DFT results

RbKSrCr2O8 [R3m] | DFT-HSE06 | density: 3.583 g/cm³ | mean distance to the nearest neighbour: 1.864 Å | lattice constant a: 5.745 Å | lattice constant c: 21.61 Å | mean distance from K to its 10 nearest neighbours: 2.978 Å | mean distance from Rb to its 10 nearest neighbours: 2.982 Å
Nb6Mo5Al [Immm], (001) surface, 20.3 Å film | r2SCAN+SOC | work function: 4.8 eV
BaMg2AgGe [I4mm], Sn_Ge, 1/5 substitution | DFT-HSE06 | density of states within about 0.4 eV of the Fermi level: 0.368 states/eV per atom
TiFe2Rh [F-43m] | PET-OMat-S (machine-learned potential) | volume: 13 Å³ per atom
Zr4C2SbS [P-6m2], Vac_Zr^× (site 2 of 2), 32 atoms per supercell | DFT-PBEsol | density of states within about 0.4 eV of the Fermi level: 0.369 states/eV per atom
Zn2SiO4-II, Te_Si, 1/4 substitution | DFT-r2SCAN | lattice constant a: 7.091 Å | lattice constant c: 6.621 Å | mean distance from the doped site to its 4 nearest neighbours: 2.049 Å | change in volume per atom: 4.349 %
Sr2Cu3O5 [Cmmm], Lu_Sr, 1/8 substitution | HISS | density of states within about 0.4 eV of the Fermi level: 0.198 states/eV per atom
β-SrHN, (010) facet, thickness t = 9.7 Å | vdW-DF-cx | electron affinity: 2.0 eV
K2CdSnS4 [C2], (100) surface, 7.1 Å film | DFT-r2SCAN | ionization potential: 5.9 eV
La26As13Te11Br2 [P1], dopants on nearby sites | PET-MAD-S 1.6 (machine-learned potential) | interaction energy of the pair (negative for attraction): 0.055 eV
MoAl [Fd-3m], Ge_Al, 1/16 substitution | DFT-r2SCAN | lattice constant a: 6.198 Å | mean distance from the doped site to its 8 nearest neighbours: 2.695 Å | change in volume per atom: -0.047 %
trirutile-type MgBi2O6, Pb_Bi, 1/8 substitution | DFT-r2SCAN | calculated widest gap near the Fermi level: 0.212 eV | calculated gap between filled and empty levels: 0.000 eV [experiment: MgBi2O6 (P42/mnm): optical gap = 1.8 eV (at an unstated temperature, on a degenerate n-type polycrystal)]
ordered W0.25Mo0.75 [Fm-3m], Re_Mo (next to 8 Mo), 1/24 substitution | DFT-r2SCAN | lattice constant a: 6.309 Å | mean distance from the doped site to its 8 nearest neighbours: 2.726 Å
Ba2Sr3Al5Sn [P-6m2] | DFT-r2SCAN | density of states within about 0.4 eV of the Fermi level: 0.325 states/eV per atom
CeP2 [P2_1/c] | BEEF-vdW | largest spin moment on one atom: 0.579 μB
In6AlP5Sb2 [R3m], Vac_In^× (site 1 of 6), 42-atom supercell, elemental reference states | DFT-r2SCAN (remark: doubtful) | defect formation energy: 1.9 eV
CoPt2Si3 [P21/m] | BEEF-vdW | density of states within about 0.4 eV of the Fermi level: 0.279 states/eV per atom
Ta2NbSb [P4_2/mmc], Mo_Nb, 1/8 substitution | OFR2 (remark: doubtful: it includes the strain energy of another functional's geometry) | substitution energy: 0.3 eV
ScSb [P6_3/mmc], (11-20) facet, thickness t = 4.1 Å | DFT-r2SCAN | electron affinity: 4.9 eV
TaRh, (001) surface slab, thickness ≈ 11 Å, indexed as {0001} in the underlying hexagonal cell, Ir substituted for the outermost Rh | DFT-PBEsol | work function: 4.6 eV
orthorhombic SiAs2 [Pbam], 2D sheet, 2 layers thick | PBEsol+D3 | ionization potential: 5.2 eV
Ba3Hf3As2P4 [P-1] | DFT-r2SCAN | density of states within about 0.4 eV of the Fermi level: 0.151 states/eV per atom | shear modulus (Hill average): 46.74 GPa | Young's modulus (Hill average): 115.8 GPa | energy of mixing from BaHfAs2 and BaHfP2 in the R-3m structure: 2.301 meV/atom | Poisson's ratio (Hill average): 0.239 | longitudinal speed of sound in a polycrystal: 4.511 km/s
LaGa3 [C2/m], Sn_Ga (site 3 of 3), 1/24 substitution | DFT-r2SCAN | lattice constant a: 11.57 Å | lattice constant b: 4.306 Å | lattice constant c: 7.327 Å | mean distance from the doped site to its 5 nearest neighbours: 2.782 Å | change in volume per atom: 1.589 %
HfO2 [Pmn21], (100) surface, 6.8 Å film | HSE12s | electron affinity: 1.7 eV [experiment: HfO2 (phase not stated): electron affinity = 2.5 eV]
Mg2Cd3Te5 [Cm] | HSEsol | calculated widest gap near the Fermi level: 2.021 eV | calculated gap between filled and empty levels: 2.021 eV [experiment: Cd0.6Mg0.4Te (alloy, F-43m): band gap = 2.35 eV (film, 5 K)]
CmAs [Fm-3m], (001) facet, thickness t = 8.7 Å | DFT-HSE06 | calculated band gap: 0.0 eV
Sc3As2Te [C2/m] | MS1 | volume: 22 Å³ per atom
MoGe2 [P6_222] | PBEsol+DMFT | largest lasting moment of a d shell in the paramagnet: 0.035 μB | largest instantaneous moment of a d shell: 1.727 μB | mass enhancement of the quasiparticles: 1.075
Zr6RhAs2 [P31m], neutral As-on-Zr antisite (14-fold site), 27-atom cell | DFT-PBEsol | density of states within about 0.4 eV of the Fermi level: 0.712 states/eV per atom
Au2Cu3Al2 [C2/m], (001) facet, thickness t = 12.6 Å | DFT-PBEsol | surface energy: 1.3 J/m²
Ca2Pt2Pd2P3 [I-4m2], (100) surface, 4.1 Å film | optB88-vdW | work function: 4.3 eV
ZrCrB [P4/nmm], (001) surface, 13.4 Å film | DFT-PBEsol | surface energy: 1.9 J/m²